Q: What does DFT-LDA give for Sc3PbC in Pm-3m (remark: without LO-TO splitting)?
A: The top optical phonon is 514 cm⁻¹.

Q: What does WC give for CaCN2 in R-3m (remark: without LO-TO splitting)?
A: The top optical phonon is 2059 cm⁻¹.
When it is measured, the highest zone-centre phonon is 2031 cm⁻¹ (powder, IR absorption).

Task: estimate the DFT (r2SCAN) result for Ta2WRu in P4/mmm (remark: without LO-TO splitting).
Answer: top optical phonon 214 cm⁻¹

Q: What does MACE-MPA-0+D3(BJ) (machine-learned potential) give for potassium vanadium trifluoride (KVF3) in Pm-3m (at the lattice parameters of KMgF3) (remark: without LO-TO splitting)?
A: The top optical phonon is 650 cm⁻¹.